Calculated properties

In the lab, Ni5P4 (P63mc) shows a volume of 12.20 Å³/atom (293 K, diffraction). Calculations on Ni5P4 (space group #160) with r2SCAN yield a volume of 11.9 Å³/atom.